DFT results

TM predicts that 3R-TaSe2 in R3m (+3% shear strain between [1-100] and [11-20]) has a mean density of states in a window of roughly ±0.2 eV centred on E_F of 0.780 states/eV per atom and an avg. Fermi velocity v_F of 2.687 10⁵ m/s.

HSE12s+SOC gives BaRhZn2 in R3m a mean density of states in a window of roughly ±0.2 eV centred on E_F of 0.452 states/eV per atom and an avg. Fermi velocity v_F of 4.424 10⁵ m/s.

MACE-MPA-0 (machine-learned potential) gives HfSn2GeO8 in P2/m a compression modulus of 187 GPa.

r²SCAN+D3(BJ) predicts that trigonal TiMoS2Te2 in No. 156 (+3% shear, axes [11-20] and [0001]) has a lowest zone-center optical phonon frequency (negative if imaginary) of 22.30 cm^-1.

GGA-PBEsol gives trigonal ReFeNi in No. 156 (remark: not the ground state; without LO-TO splitting) an ω_max(Γ) of 267 cm^-1.

HSE06 gives tetragonal Ni2CuSn in No. 139 (remark: doubtful: it relaxed to a cell whose proportions differ from the given one's by over 8%) a mean density of states in a window of roughly ±0.2 eV centred on E_F of 0.406 states/eV per atom and an avg. Fermi velocity v_F of 8.143 10⁵ m/s.

GGA-PBEsol predicts that rhombohedral Be2Zn3S2Te3 in No. 160 has a lowest zone-center optical phonon frequency (negative if imaginary) of 34.81 cm^-1.

GGA-PBEsol predicts that orthorhombic HfMoGe2 in No. 44 has a polycrystalline Poisson's ratio ν (Hill average) of 0.392, a longitudinal wave speed c_L in a polycrystal of 4.473 km/s, a transverse wave speed c_T in a polycrystalline solid of 1.889 km/s and an elastic-constant Debye temperature T_D of 243.6 K.

r²SCAN gives rhombohedral Ga2NP in No. 160 (biaxially strained by -3% in the (0001) plane) (remark: without LO-TO splitting) an ω_max(Γ) of 649 cm^-1.

EAM (force field) predicts that D019 WCo3 (biaxially strained by -1.5% in the (10-10) plane) has a lowest zone-center optical phonon frequency (negative if imaginary) of -58.95 cm^-1.

HSE06 predicts that rhombohedral ZnGeN2 in No. 166 (remark: without LO-TO splitting) has an ω_max(Γ) of 682 cm^-1. Experiment gives ZnGeN2 (Pna21) a highest zone-centre phonon of 785.9 cm⁻¹ (single crystal, polarized micro-Raman).

HSE06 gives orthorhombic AgSc2In in No. 47 a compression modulus of 80 GPa.

GGA-PBEsol gives orthorhombic TaNb2Cu6In3 in No. 65 a compression modulus of 142 GPa.

r²SCAN gives tetragonal MgSnZn2Te4 in No. 82 a volume per atom of 33.7 A^3/atom.

PET-MAD-S 1.6 (machine-learned potential) gives orthorhombic ScAl2Si in No. 63 a volume per atom of 17.0 A^3/atom.

PET-OMat-S (machine-learned potential) predicts that In2Al2P3As in Amm2 has a volume per atom of 24.1 A^3/atom.

r²SCAN predicts that triclinic La2YTl3S3TeSe2 in No. 1 has a volume per atom of 30.9 A^3/atom.

EAM (force field) predicts that tetragonal Co2PdPt5 in No. 139 (-1.2% uniaxial deformation along [001]) has an applied uniaxial stress (σ > 0 for tension) of -1.772 GPa.

SCAN+rVV10 gives cubic LaPdAs in No. 216 a formation energy from the elements of -1.19 eV per atom.

LDA gives orthorhombic KAlS3 in No. 36 a formation energy from the elements of -0.89 eV per atom.

HSE12s predicts that orthorhombic Nb3Ir2NiZnAl2 in No. 38 has a mean density of states in a window of roughly ±0.2 eV centred on E_F of 0.291 states/eV per atom.

GGA-PBEsol predicts that trigonal HfV2C2N in No. 156 has an elastic stiffness c33 of 516.0 GPa, an elastic stiffness c44 of 203.8 GPa, a Drude ħω_p (rms average over x, y and z) of 3.452 eV, an unscreened plasma energy in the basal plane of 3.969 eV, a Drude ħω_p (c-axis component) of 2.061 eV and a direction-averaged ρλ of 15.22 10⁻¹⁶ Ω m².

GGA-PBEsol gives BaMoF6 in R-3 a mean density of states in a window of roughly ±0.2 eV centred on E_F of 0.981 states/eV per atom, a spin polarization ratio near the Fermi energy of 100 %, a shear modulus (VRH average) of 13.06 GPa, a Young's modulus (Voigt–Reuss–Hill average) of 33.77 GPa, an elastic stiffness c11 of 45.26 GPa and an elastic stiffness c12 of 9.91 GPa.

GFN1-xTB (tight binding) predicts that rhombohedral ordered Ge0.75Si0.25 in No. 160 (biaxially strained by +2% in the (0001) plane) has a strain energy per atom of 8.174 meV atom⁻¹ and a mean in-plane stress (negative in compression) of 2.655 GPa.

HSE06+D3 predicts that 1T-SnSe2 has a lowest zone-center optical phonon frequency (negative if imaginary) of 118.2 cm^-1.

r²SCAN+SOC predicts that tetragonal Mg2LaY3 in No. 123 has a volume per atom of 30.4 A^3/atom.

MS1 predicts that trigonal Pd3In2 in No. 164 has a mean density of states in a window of roughly ±0.2 eV centred on E_F of 0.472 states/eV per atom.

GGA-PBEsol gives rhombohedral LaIrCuZn in No. 160 (fixed SrIrCuZn cell) an average nearest-neighbor distance ⟨d_NN⟩ of 2.629 angstrom and a La-site bond length averaged over the 14 nearest neighbours of 3.374 angstrom.

r²SCAN predicts that tetragonal TlO in No. 139 (remark: without LO-TO splitting) has an ω_max(Γ) of 457 cm^-1.

r²SCAN gives tetragonal In2AlAs2Sb in No. 119 (1.5 GPa) a computed VBM–CBM gap of 0.59 eV.

PET-OMAD-S (machine-learned potential) predicts that monoclinic Mg2HfTiN4 in No. 10 has a formation energy from the elements of -1.53 eV per atom.

HSE06 gives tetragonal La3Zn2Ga in No. 123 (biaxially strained by +0.75% in the (100) plane) a lowest zone-center optical phonon frequency (negative if imaginary) of 56.44 cm^-1.